- K2CoF6 in Fm-3m: PBEsol+SOC net magnetic moment 0.11 μB per atom
- monoclinic MnAsSe$_{4}$ in C2/m, no. 12, two-dimensional crystal, 1 layer: rVV10+SOC computed band gap 0.00 eV
- rock-salt titanium nitride, Na-for-Ti substitution (Na$_{Ti}$), 1 in 27: DFT (r2SCAN) substitution energy 2.79 eV
- (110)-oriented orthorhombic Ba$_{3}$Au$_{3}$Ag$_{2}$ surface in Cmcm, no. 63, 8.8 Å film: hybrid DFT (HSE06) computed band gap 0.00 eV
- monoclinic ZrTiNi$_{4}$Si$_{12}$ in C2/m, no. 12: SevenNet-l3i5 (machine-learned potential) (remark: doubtful: it relaxed to a cell whose proportions differ from the given one's by over 8%) formation energy -0.37 eV per atom
- (110)-oriented cubic MnAu$_{2}$Zn surface in Fm$\bar{3}$m, no. 225, 6.6 Å film: WC (remark: doubtful: it includes the strain energy of another functional's geometry) surface energy 1.17 J/m²
- EuIr2Si2 in I4/mmm, (100) surface, 8.1 Å film: DFT-PBEsol mean distance to the nearest neighbour 2.508 Å, distance between the film's outermost nuclei 6.369 Å, shortest distance between two atoms 2.331 Å
- (100)-oriented tetragonal ZrFe$_{4}$Si$_{2}$ surface in P4$_{2}$/mnm, no. 136, 3.4 Å film: hybrid DFT (HSE06) (remark: doubtful: it includes the strain energy of another functional's geometry) surface energy 2.22 J/m²
- monoclinic ordered SrAs$_{2.5}$P$_{0.5}$ in Cm, no. 8: DFT-PBEsol formation energy -0.61 eV per atom
- monoclinic Mg$_{3}$Nb$_{2}$O$_{8}$ in C2/m, no. 12, F-for-O substitution (F$_{O}$) (next to 1 Nb), 1 in 16: DFT-PBEsol (remark: doubtful: differences from other cells or methods may come from unequal k-meshes, smearings or other settings) largest spin moment on one atom 0.402 μB
- monoclinic In$_{2}$Al$_{2}$N$_{3}$Sb in Pm, no. 6: DFT-PBEsol density of states within about 0.4 eV of the Fermi level 0.159 states/eV per atom
- Cd4STe3 in Pmn21, Hg substituting for Cd (site 3 of 3), 1 in 16: hybrid DFT (HSE06) lattice constant a 9.031 Å, lattice constant b 7.817 Å, lattice constant c 7.392 Å, mean distance from the doped site to its 4 nearest neighbours 2.783 Å, change in volume per atom 0.032 %
- (001)-oriented tetragonal TiPd$_{4}$Ni$_{3}$Ge$_{4}$ surface in P$\bar{4}$2m, no. 111, 19.2 Å film: HISS computed band gap 0.00 eV
- ZnHg4SeTe4 in P1: PET-OMat-S+D3(BJ) (machine-learned potential) volume 32.4 Å³ per atom
- tetragonal Ga$_{3}$PAsSb in P$\bar{4}$m2, no. 115, Sn-for-As substitution (Sn$_{As}$), 1 in 4: DFT-PBEsol (remark: doubtful) substitution energy 1.18 eV
- Bi2TeO5 in Aem2, P substituting for Bi (3-fold site), 1 in 8: DD-r²SCANH computed widest gap near the Fermi level 2.949 eV, computed gap between filled and empty levels 2.949 eV [experiment: undoped Bi2TeO5 (Aem2): band gap 3.21 eV]